PET-OMat-S+D3(BJ) (machine-learned potential) predicts that rocksalt BaS (Fm-3m) (+2.4% biaxial strain in the (001) plane, other dimensions held) (remark: without LO-TO splitting) has a highest optical phonon frequency at Γ of 152 1/cm. Experiment gives unstrained BaS (Fm-3m) a highest zone-centre phonon of 150 cm⁻¹ (infrared reflection TO mode).
PBEsol predicts that hexagonal diamond Si (remark: without LO-TO splitting) has a highest optical phonon frequency at Γ of 504 1/cm. When it is measured, the highest zone-centre phonon is 516 cm⁻¹ (4-layer polytype, powder, Raman at room temperature).